First-principles data

wurtz-stannite MgCu2SiSe4 | r²SCAN | shear modulus G 26 GPa | elastic modulus (E) 68 GPa
palladium(II) selenate (C2/c, No. 15) | r²SCAN | shear modulus G 12 GPa | elastic modulus (E) 31 GPa
Al4GeO7 (Pmn2_1, No. 31) | r²SCAN | shear modulus G 34 GPa | elastic modulus (E) 85 GPa
SrNa6Br8 (Fm-3m, No. 225) | r²SCAN | shear modulus G 11 GPa | elastic modulus (E) 28 GPa
layered perovskite SRO214 | r²SCAN | shear modulus G 78 GPa | elastic modulus (E) 199 GPa [measured: shear modulus = 66.8 GPa (a Voigt average, at room temperature, from the elastic constants, on a single crystal)]
Ga3AuV12 (Pmmm, No. 47) | r²SCAN | shear modulus G 76 GPa | elastic modulus (E) 194 GPa
tetradymite-type Sb2Te2Se | r2SCAN+rVV10 | shear modulus G 20 GPa | elastic modulus (E) 49 GPa
Fe3Co7 (C2/m) | r2SCAN+rVV10 | shear modulus G 114 GPa | elastic modulus (E) 288 GPa
L12 Pt3Ti (Pm-3m, No. 221) | r²SCAN | shear modulus G 117 GPa | elastic modulus (E) 306 GPa
perovskite calcium zirconium sulfide | r2SCAN+rVV10 | shear modulus G 42 GPa | elastic modulus (E) 106 GPa
Nb2PS10 (P21212) | r2SCAN+D4 | shear modulus G 11 GPa | elastic modulus (E) 26 GPa
Sn2Sc (Cmcm, No. 63) | r²SCAN | shear modulus G 41 GPa | elastic modulus (E) 102 GPa
AlIr3Y2 (R-3m, No. 166) | r²SCAN | shear modulus G 69 GPa | elastic modulus (E) 183 GPa
Fe4Ni5Zn (Pmmm) | r²SCAN | shear modulus G 83 GPa | elastic modulus (E) 216 GPa
AuK2P (Cmcm, No. 63) | r²SCAN | shear modulus G 11 GPa | elastic modulus (E) 30 GPa
NbAgCs2Te4 (Fddd, No. 70) | r2SCAN+rVV10 | shear modulus G 5 GPa | elastic modulus (E) 14 GPa
Ag2ZnSiS4 (I-4) | r²SCAN | shear modulus G 19 GPa | elastic modulus (E) 53 GPa
ZrSc4N4 (R-3m, No. 166) | r²SCAN | shear modulus G 94 GPa | elastic modulus (E) 236 GPa
Ti6Re5Sn (Immm) | r²SCAN | shear modulus G 82 GPa | elastic modulus (E) 218 GPa
SnIrTm (P-62m, No. 189) | r²SCAN | shear modulus G 49 GPa | elastic modulus (E) 132 GPa
lead diselenide (Fd-3m, No. 227) | r²SCAN | shear modulus G 12 GPa | elastic modulus (E) 31 GPa
Ti3SiN2 (P6_3/mmc, No. 194) | PBEsol | shear modulus G 140 GPa | elastic modulus (E) 346 GPa
KSbP2S6 (P2_1, No. 4) | r²SCAN | shear modulus G 9 GPa | elastic modulus (E) 22 GPa
Ga4Sr3O9 (P-1, No. 2) | r²SCAN | shear modulus G 32 GPa | elastic modulus (E) 84 GPa
MgSnAsP (I212121) | r2SCAN+rVV10 | shear modulus G 27 GPa | elastic modulus (E) 70 GPa
K3AuO (Pm-3m) | r²SCAN | shear modulus G 13 GPa | elastic modulus (E) 33 GPa
manganese monouranate (Imma, No. 74) | r2SCAN+U | shear modulus G 53 GPa | elastic modulus (E) 134 GPa
ZnBeSi2P4 (I-4, No. 82) | r²SCAN | shear modulus G 67 GPa | elastic modulus (E) 164 GPa
Au2NiGeO4 (P2/c, No. 13) | r2SCAN+U | shear modulus G 59 GPa | elastic modulus (E) 159 GPa
BeSnP2 (I-42d) | r²SCAN | shear modulus G 55 GPa | elastic modulus (E) 134 GPa
TaNi3Pt4 (I4/mmm) | r²SCAN | shear modulus G 103 GPa | elastic modulus (E) 270 GPa
MoLiN2 (R3m, No. 160) | r²SCAN | shear modulus G 81 GPa | elastic modulus (E) 209 GPa